When TlMn₄O₈ (thallium manganese oxide) [Cm] is calculated with HSE, the calculated smallest direct gap is 2.00 eV.

We ran HSEsol on BeAl₄Te₇ (beryllium aluminum telluride) [P2₁] and found that its calculated smallest direct gap is 2.08 eV, its calculated band-gap energy (incl. SOC) is 1.80 eV, its mass per unit volume is 4.76 g cm⁻³ and its signed distance to the hull of all other phases (positive above) is 16 meV atom⁻¹.

When Ag3TaTe4 [P-43m] is calculated with HSE, the calculated smallest direct gap is 2.29 eV.

We ran HSE on Tl₂Ca₂Pb₂Mg₃Ge₄S₁₆ [I4̄2d] and found that its calculated smallest direct gap is 3.38 eV, its mass per unit volume is 4.25 g cm⁻³ and its signed distance to the hull of all other phases (positive above) is 32 meV atom⁻¹.

When Tl₂Sb₂O(PO₄)₂ [C2/c] is calculated with r²SCAN, the calculated smallest direct gap is 3.37 eV.

We ran HSE on Rb₂WO₂F₄ [P1̄] and found that its calculated smallest direct gap is 5.84 eV and its calculated band-gap energy (incl. SOC) is 5.77 eV.

We ran HSE on ZrSnTe₃ (zirconium tin telluride) [Pnma] and found that its calculated smallest direct gap is 0.66 eV, its mass per unit volume is 5.74 g cm⁻³ and its signed distance to the hull of all other phases (positive above) is 11 meV atom⁻¹.

We ran HSE on MgSiAs₂ [P4₁2₁2] and found that its calculated smallest direct gap is 2.10 eV. As measured, MgSiAs2 (I-42d) has a band gap of 1.83 eV.

When AgCuZn₂Au₂Si₂Te₈ [P2] is calculated with HSE, the calculated smallest direct gap is 1.06 eV.

We ran HSE on ZnSb2 [Pbca] and found that its calculated smallest direct gap is 0.88 eV.

When wolframite-type MgWO4 [P2/c] is calculated with r2SCAN+U, the calculated smallest direct gap is 4.04 eV. In the lab, MgWO4 (P2/c) shows a band gap of 4.06 eV (wolframite, direct, optical absorption).

We ran HSE on Tl₂SnTe₅ (thallium tin telluride) [I4/mcm] and found that its calculated smallest direct gap is 0.31 eV and its calculated band-gap energy (incl. SOC) is 0.20 eV. When Tl2SnTe5 (phase not stated) is measured, the band gap is 0.25 eV (Seebeck curve shape).

When SnPo [P2₁3] is calculated with HSE, the calculated smallest direct gap is 0.96 eV.

When ordered AlSb₀.₇₅As₀.₂₅ [P4̄3m] is calculated with HSE, the calculated smallest direct gap is 1.57 eV.

When ZnGa₂SnAs₄ (zinc gallium tin arsenide) [I4̄2m] is calculated with HSE, the calculated smallest direct gap is 1.03 eV.

We ran HSE on PaMgCAs [P4/nmm] and found that its calculated smallest direct gap is 1.22 eV.